| crystal | symmetry | system | experiment | functional | result |
|---|---|---|---|---|---|
| ScCrS3 | P6_322 | - | - | r²SCAN | theoretical band gap 1.3 eV |
| Fe2Nb4O13 | C2/m | - | - | r²SCAN | volume 13 Å³/atom |
| Al3Si4Sb3 | R-3m | - | - | r2SCAN+rVV10 | density 3.86 g/cm³; energy above competing phases 358 meV/atom; cohesive energy 3.67 eV/atom; states at Fermi level 0.36 per eV per atom |
| PdTaBO6 | C2/c | - | - | r²SCAN | theoretical least direct gap 0.83 eV |
| LaMnCuGe2 (103) surface | I-4m2 | - | - | r²SCAN | surface energy 1.0 J/m2 |
| MgRh | P4/nmm | spin polarisation off | MgRh (Pm-3m): volume 14.88 Å³/atom (diffraction) | r²SCAN | volume 17 Å³/atom |
| Ba2AgO3 | Immm | no spin | - | r²SCAN | formation energy -2.0 eV/atom |
| CoGaSe3 | C2/c | - | - | r2SCAN+rVV10 | formation energy -0.4 eV/atom |
| La2In3N5 | P6_3/mmc | - | - | r²SCAN | density 6.51 g/cm³; energy above competing phases 159 meV/atom; cohesive energy 4.41 eV/atom; states at Fermi level 0.03 per eV per atom |
| Zn2Sb2O5 | P2_1/c | spin polarisation off | - | r2SCAN+U+rVV10 | formation energy -1.6 eV/atom |
| Ti2MnIr | Pm | - | - | r²SCAN | volume 15 Å³/atom |
| Li2AsF | Cmcm | no spin | - | r2SCAN+rVV10 | formation energy -1.5 eV/atom |
| Sb2SiSe5 | P2_1/c | - | - | r2SCAN+rVV10 | density 4.94 g/cm³; energy above competing phases 19 meV/atom; cohesive energy 3.34 eV/atom |
| Ni2VGe | P6_3/mmc | - | - | PBEsol with the coupling to phonons | Sommerfeld coefficient γ 12.32 mJ/(mol K²) |
| Ca7B2 | C2/m | - | - | r²SCAN | formation energy -0.1 eV/atom |
| MnRuO3(SO4) | P-1 | - | - | r2SCAN+U+rVV10 | volume 11 Å³/atom |